Calculated properties

crystal; symmetry; case; functional; remark; result; measured
Ta5Nb; P2/m; -; DFT (LDA); -; DOS near EF (about ±0.4 eV) 1.301 states/eV per atom; -
WTiSiGe; Pmm2; neutral vacant Ge site (next to 2 Ge, 4 Si, 4 Ti and 2 W), periodic cell with 32 atoms; DFT (r2SCAN); -; DOS near EF (about ±0.4 eV) 0.488 states/eV per atom; -
Hf3TiC2N2; R3m; -; DFT (LDA); -; DOS near EF (about ±0.4 eV) 0.265 states/eV per atom; -
HfIn2N3; Immm; -; DFT (PBE); -; DOS near EF (about ±0.4 eV) 0.313 states/eV per atom; -
SrPd5; P6/mmm; La substituting for Sr, 1 in 6; AM05; -; DOS near EF (about ±0.4 eV) 0.847 states/eV per atom; -
MoN; P63/mmc; neutral vacant Mo site (site 1 of 2), periodic cell with 32 atoms; DFT (PBEsol); -; DOS near EF (about ±0.4 eV) 0.396 states/eV per atom; -
Ti2TaNbB8; Pmmm; -; AM05; -; DOS near EF (about ±0.4 eV) 0.237 states/eV per atom; -
Ge4SnC3; P3m1; neutral vacant Sn site, periodic cell with 32 atoms; AM05; doubtful; DOS near EF (about ±0.4 eV) 0.215 states/eV per atom; -
PdPt3Ge2Si2; Pm; -; rSCAN; -; DOS near EF (about ±0.4 eV) 0.242 states/eV per atom; -
In5GaN3As3; P31m; Sb substituting for As (next to 1 Ga and 3 In), 1 in 9; DFT (PBE); -; DOS near EF (about ±0.4 eV) 0.238 states/eV per atom; -
AuSn2Sb2; P-1; -; DFT (PBEsol); -; DOS near EF (about ±0.4 eV) 0.424 states/eV per atom; -
NbMoSe2S2; P3m1; neutral antisite Se on the Mo sublattice, periodic cell with 24 atoms; PBE+D3(BJ); -; DOS near EF (about ±0.4 eV) 0.527 states/eV per atom; -
TiGeS2Se2; -; two-dimensional structure; DFT (PBEsol); -; DOS near EF (about ±0.4 eV) 0.239 states/eV per atom; -
FeO; P42/mmc; -; DFT (PBE); not the ground state; "DOS near EF (about ±0.4 eV) 0.999 states/eV per atom; spin polarization P close to the Fermi level -65.57 %; maximum local spin moment 1.852 Bohr magnetons"; FeO (Fm-3m): ordered moment = 4.03 μB (for Fe, for the composition Fe₀.₉₉O, at 8 K, by neutron diffraction, on a powder)
ordered W0.25Mo0.75N; P-6m2; neutral interstitial H, periodic cell with 32 atoms; vdW-DF-C09; -; DOS near EF (about ±0.4 eV) 0.401 states/eV per atom; -
Nb6Si2CN3; Amm2; -; DFT (r2SCAN); -; DOS near EF (about ±0.4 eV) 0.455 states/eV per atom; -